Simulation summary

| crystal | symmetry | functional | enthalpy of formation [eV atom⁻¹] | lab value |
|---|---|---|---|---|
| WNi2Ir | Pmn2_1, orthorhombic | r²SCAN | -0.21 | - |
| Hf2(CN2)N2 | Immm, orthorhombic | r2SCAN+rVV10 | -1.32 | - |
| BABF (BaAl(BO3)F2) | P6_3/m, hexagonal | r²SCAN | -3.45 | - |
| Ba2MgSb2 | Ibam, orthorhombic | GGA-PBE | -0.97 | - |
| PrCuSb2 | P4/nmm | r2SCAN+rVV10 | -0.79 | - |
| orthorhombic calcium metagermanate perovskite | - | GGA-PBE | -2.21 | CaGeO3 (P-1): formation enthalpy -1280 kJ/mol (298 K, thermochemical tables) |
| cesium hexafluorozirconate (Cs2ZrF6) | P-3m1, trigonal | r²SCAN | -3.71 | - |
| PbCu2O2 | C2/c | GGA-PBE | -0.68 | - |
| Mg3CoO4 | I4/mmm, tetragonal | r2SCAN+U | -2.60 | - |
| U3BN | Cmcm | r2SCAN+rVV10 | -0.41 | - |
| LuPtGa | Pnma, orthorhombic | r²SCAN | -1.18 | - |
| SnGe4Te5 | R3m | GGA-PBEsol | -0.13 | - |
| K2NaSe2Br | P6_3/mmc, hexagonal | r2SCAN+rVV10 | -1.34 | - |
| thallium(III) arsenate (TlAsO4) | I4_1/a, tetragonal | r2SCANh | -1.12 | - |
| NaYSi2O4(OH)4 | C2, monoclinic | r2SCAN+rVV10 | -2.38 | - |
| LiBaSb | P6_3/mmc, hexagonal | GGA-PBE | -0.97 | - |